First-principles data

PBEsol+SOC predicts that HgNi7 [Fm-3m] (remark: doubtful) has a total magnetic moment per atom of 0.39 μB per atom.

HSE06 gives C14H24CoN2O15As4 [C2/c] (remark: doubtful: the run may have ended in a false, metastable or unconverged electronic or spin state) a total magnetic moment per atom of 0.02 μB per atom.

vdW-DF2 gives TlCuRb2F6 [Fm-3m] a total magnetic moment per atom of 0.00 μB per atom.

HSE06 predicts that orthorhombic PVO4 [Cmcm] (spins parallel) has a total magnetic moment per atom of 0.33 μB per atom.

MS-B86bl gives AlNiPt2Co2 [C2/m] (+3% uniaxial strain along [001]) (remark: doubtful: the cells may be in different spin or electronic states, so their differences needn't come from the stated change) a total magnetic moment per atom of 0.70 μB per atom.

r²SCAN predicts that FeLuSi [I4/mmm] (remark: doubtful: it relaxed to a cell whose proportions differ from the given one's by over 8%) has a total magnetic moment per atom of 0.68 μB per atom.

GGA-PBEsol predicts that Zn3Rh12Cr [P4/mmm] (on the lattice of CrPt12Zn3) has a total magnetic moment per atom of 0.07 μB per atom.

In experiments on unstrained PdCo (alloy, Fm-3m), the saturation moment per atom is 1.165 μB (magnetic induction). PBEsol+SOC gives PdCo [Pmma] (-1.5% biaxial strain in the (001) plane) a total magnetic moment per atom of 1.11 μB per atom.

GGA-PBEsol predicts that VGaMn3Se8 [R3m] (+1% biaxial strain in the (0001) plane) (remark: doubtful) has a total magnetic moment per atom of 0.49 μB per atom.

r²SCAN gives Ni3Fe4 [I4/mmm] a total magnetic moment per atom of 1.95 μB per atom.

r²SCAN gives Zn3Ni7 [C2/m] (spins ferromagnetic) a total magnetic moment per atom of 0.24 μB per atom.

r²SCAN gives VPSe [Immm] a total magnetic moment per atom of 0.22 μB per atom.

BEEF-vdW gives NiOBr [Pmmn] a total magnetic moment per atom of 0.29 μB per atom.

r²SCAN predicts that CuNiRh6 [C2/m] has a total magnetic moment per atom of 0.27 μB per atom.

MS-PBEl gives CrRh6Au [P4/mmm] a total magnetic moment per atom of 0.13 μB per atom.

vdW-DF-cx predicts that Ni3Pd3PtFe [Pmm2] has a total magnetic moment per atom of 0.77 μB per atom.